DFT results

GeS2 (space group P21/c)
functional: r2SCAN+D3(BJ)
volume: 24.1 Å³/atom
measured: GeS2 (I-42d): volume 22.88 Å³/atom (diffraction)

triclinic C₂₃H₁₂F₃NO₆S₄ (space group P1̄, triclinic), at 2 GPa
functional: rVV10
volume: 10.0 Å³/atom
measured: C23H12F3NO6S4 (P-1) at ambient pressure: volume 12.19 Å³/atom (300 K, diffraction)